Computed values

We ran DFT (r2SCAN) on Li2RuSc3 (P4/mmm, tetragonal) and found that its cell volume per atom is 20.8 A^3/atom.
When Pt2PdGe (Fmmm) is calculated with PET-OMat-S (machine-learned potential), the cell volume per atom is 15.5 A^3/atom.
When RhSrGe3 (I4mm, tetragonal) (P = 2.5 GPa) is calculated with SevenNet-0 (machine-learned potential), the cell volume per atom is 20.1 A^3/atom.
We ran rMS-RPBEl on ScTiCu4SiAl (P4/mmm, tetragonal) and found that its cell volume per atom is 13.8 A^3/atom.
When BiAgLi2S4 (I-42m, tetragonal) is calculated with DFT (r2SCAN), the cell volume per atom is 23.1 A^3/atom.
We ran HISS on GaInCu2Se3S (P1, triclinic) and found that its cell volume per atom is 22.3 A^3/atom.
We ran DFT (r2SCAN) on Ga2AlAsBi2 (P3m1, trigonal) and found that its cell volume per atom is 29.0 A^3/atom.
When PbIn2Cl6 (R3, rhombohedral) is calculated with DFT (PBEsol), the cell volume per atom is 28.4 A^3/atom.
We ran DFT (PBEsol) on Cr2NbC2 (R-3m, rhombohedral) and found that its cell volume per atom is 10.3 A^3/atom.
When AlIn2P2Sb (P3m1, trigonal) is calculated with hybrid DFT (HSE06), the cell volume per atom is 26.7 A^3/atom.
We ran r²SCAN+D3(BJ)-ATM on Zn3Cd3S2Se4 (P3m1, trigonal) (uniaxial strain ∥ [1-100]: +0.8%) and found that its cell volume per atom is 24.3 A^3/atom.
When A15 V3Si (uniaxial strain ∥ [111]: +0.8%) is calculated with hybrid DFT (HSE06), the cell volume per atom is 12.7 A^3/atom. When unstrained V3Si (Pm-3n) is measured, the volume is 13.15 Å³/atom (diffraction).
When Hf3N (P6322) is calculated with hybrid DFT (HSE06), the cell volume per atom is 17.5 A^3/atom.
When RuSrO3 (I4/mcm, tetragonal) (+0.5% biaxial strain parallel to (110)) is calculated with PET-OMat-S (machine-learned potential), the cell volume per atom is 12.5 A^3/atom. When unstrained RuSrO3 (Pnma) is measured, the volume is 12.08 Å³/atom (diffraction).
When α-KrF2 (I4/mmm) (at 4 GPa) is calculated with rVV10, the cell volume per atom is 15.7 A^3/atom.
When GeSi5C5Sn (P3m1, trigonal) (P = 10 GPa) is calculated with GFN1-xTB (tight binding), the cell volume per atom is 12.3 A^3/atom.